Computed values

Ba2TcO4 (space group Pbam) / hybrid DFT (HSE06) / V/N 16 Å³ per atom
Nb3SiC (space group Cmcm) / DFT (r2SCAN) / V/N 14 Å³ per atom
PbCdS2 (space group Cm) / DFT (r2SCAN) / V/N 26 Å³ per atom
lutetium tantalate (LuTaO4) (space group P21) / DFT (r2SCAN) / V/N 11 Å³ per atom [experiment: LuTaO4 (P2/c): volume = 11.92 Å³/atom (diffraction)]
Y4Se5S (space group Pmc21) / DFT (r2SCAN) / V/N 24 Å³ per atom
Co3Be2Si (space group P-3m1) / DFT (PBEsol) / V/N 9 Å³ per atom
aluminum phosphate (AlPO4) (space group C2) / DFT (PBE) / V/N 18 Å³ per atom [experiment: AlPO4 (P3121): volume = 12.89 Å³/atom (diffraction)]
NaBiW2O8 (space group I-4) / r2SCAN+rVV10 / V/N 13 Å³ per atom
Na2Li3Fe5O10 (space group P-1) / r2SCAN+U / V/N 10 Å³ per atom
YFeCo2 (space group R-3m) / DFT (PBE) / V/N 15 Å³ per atom
Mn2V3O8 (space group R-3) / r2SCAN+U / V/N 11 Å³ per atom
H3B7O9 (space group R3) / DFT (PBE) / V/N 28 Å³ per atom